Calculated properties

Ca2AlSi [Amm2] by r²SCAN+D3(BJ)-ATM => mean atomic volume 25.6 Å3/atom
ZnSbTe2Cl [C2/m] by HISS => mean atomic volume 29.3 Å3/atom
PdCo₂Ti₂ [P4/mbm] by PET-OMat-S (machine-learned potential) => mean atomic volume 13.6 Å3/atom
rock-salt TaC by PET-OMAD-S (machine-learned potential) => mean atomic volume 10.9 Å3/atom [experiment: volume 11.04 Å³/atom (diffraction)]
SnHfGe₂O₈ [Imm2] by MACE-MPA-0 (machine-learned potential) => mean atomic volume 11.2 Å3/atom
Zr₃Nb₂HfGeSi₂ [Amm2] by PBEsol => mean atomic volume 18.2 Å3/atom
ordered TaW₀.₂Mo₀.₈ [P4/mmm] by EAM (force field) => mean atomic volume 16.7 Å3/atom
AuAgMg₂O₄ [Cmmm] by MS0 => mean atomic volume 11.8 Å3/atom
MoTa₃ [P4/nmm] by MACE-MPA-0 (machine-learned potential) => mean atomic volume 17.6 Å3/atom
Pb₃Ir₄Ge [Pmm2] by PET-OMAD-S (machine-learned potential) => mean atomic volume 19.6 Å3/atom
SnAg₆Sb [P6̄m2] by r²SCAN+rVV10 => mean atomic volume 18.8 Å3/atom
CrNaCs₂F₆ [Fm3̄m] by HSE06 => mean atomic volume 16.8 Å3/atom [experiment: CrNaCs2F6 (R-3m): volume 16.88 Å³/atom (diffraction)]
AgSbO₂ [P2₁/m] by r2SCAN => mean atomic volume 17.4 Å3/atom
AlGa₂In₂As₅ [I4̄m2] by r2SCAN => mean atomic volume 24.9 Å3/atom
SnC2Si5 [P-42m] by r2SCAN => mean atomic volume 15.5 Å3/atom
Al₇P₄Sb₂As [P1] by r2SCAN => mean atomic volume 23.1 Å3/atom
AlAu [Pnma] by r²SCAN+SOC => mean atomic volume 17.1 Å3/atom
FrLuS2 [R-3m] by r2SCAN => mean atomic volume 28.6 Å3/atom
Y9ZnGa2 [Cmmm] by PBEsol => mean atomic volume 26.7 Å3/atom
PtRaBr₆ [R3̄m] by mBEEF => mean atomic volume 34.3 Å3/atom
ordered Zr₀.₅Ti₁.₅Mn [P4/mmm] by PBEsol => mean atomic volume 14.9 Å3/atom
YHSe₂ [P2₁/m] by r²SCAN+D3(BJ) => mean atomic volume 24.0 Å3/atom
GaSbS2 [R-3m] by r2SCAN => mean atomic volume 22.2 Å3/atom
Ir₃Cr [Pm3̄m] by PBEsol => mean atomic volume 13.5 Å3/atom
Ti3Se [Pm-3n] by HSE06 => mean atomic volume 15.5 Å3/atom
TiSiC2 [P-4m2] by MACE-MPA-0 (machine-learned potential) => mean atomic volume 11.8 Å3/atom
NbTaZrN [P4/nmm] by HSE06 => mean atomic volume 15.3 Å3/atom
Ti₂Hf₂Se₇Te [Pm] by rVV10 => mean atomic volume 24.9 Å3/atom
Sc2Zr2SeS5 [Pm] by r2SCAN => mean atomic volume 22.3 Å3/atom
AuInAs₂ [P1̄] by MS-B86bl => mean atomic volume 22.0 Å3/atom
SrPd3Cu2 [P6/mmm] by BEEF-vdW => mean atomic volume 18.5 Å3/atom
LaSrTeSe [R3m] by r²SCAN+rVV10 => mean atomic volume 31.9 Å3/atom